DFT results

12R-lead iodide by r2SCAN+rVV10 → ΔEf -1.0 eV/atom [experiment: PbI2 (P-3m1): formation enthalpy = -175 kJ/mol (298 K)]
RbLaCuO₃ (space group Imm2, No. 44) by revTPSS → electronic density of states near the Fermi level (within about 0.2 eV) 0.150 states/eV per atom
SnSiO4 (space group F-43m) by DFT (PBE) → theoretical energy gap 2.8 eV
AuNiSn₂ (space group P3̄m1, No. 164) by DFT (PBE) → V/N 20 Å3/atom
La₃FeAl₂O₉ (space group P4/mmm, No. 123), biaxially strained by -3.6% in the (001) plane by DFT (PBEsol) → V/N 10 Å3/atom
W₅Co (space group Cmmm, No. 65), at 7.5 gigapascals by DFT (PBEsol) → longest W–neighbour distance in the first coordination sphere 3.146 Å, ΔV/V -2.356 %
Mg7ZnO8 (space group Cmmm) by PBE+U → V/N 10 Å3/atom
4H-SiC (space group P63mc), at 5 GPa by r2SCAN meta-GGA → V/N 10 Å3/atom [experiment: SiC (51-layer polytype, R3m) at ambient pressure: volume = 10.34 Å³/atom (diffraction)]